First-principles data

PBE+U predicts that Li6Fe5CoO12 (space group C2/m) has an average volume per atom of 9.3 Å^3/atom. MACE-MPA-0 (machine-learned potential) predicts that tetragonal ZrOS (space group P4/nmm) has an average volume per atom of 13.9 Å^3/atom. As measured, ZrOS (P213) has a volume of 15.40 Å³/atom (diffraction). SevenNet-0 (machine-learned potential) predicts that NiCuAl2 (space group P4/mmm) (remark: doubtful: it relaxed to a cell whose proportions differ from the given one's by over 8%) has an average volume per atom of 12.8 Å^3/atom. optB88-vdW gives Ta2TiN3 (space group P-6) an average volume per atom of 11.2 Å^3/atom.